DFT results

Compound  Space group  System  Functional  Atomic volume [Å3/atom]  experiment
GeSi2O6  C222  +0.5% uniaxial strain along [010]  rigid-ion Morse (force field)  15  -
wurtzite ZnS  P63mc  -  PBE  20  volume 19.81 Å³/atom (diffraction)
rock-salt NaBr  Fm-3m  at 3 GPa  PBE  25  NaBr (Fm-3m) at ambient pressure: volume 26.64 Å³/atom (diffraction)
Au2PbP2  Cmcm  +1.5% biaxial strain in the (001) plane  PET-OMAD-S (machine-learned potential)  21  unstrained Au2PbP2 (Cmcm): volume 20.64 Å³/atom (diffraction)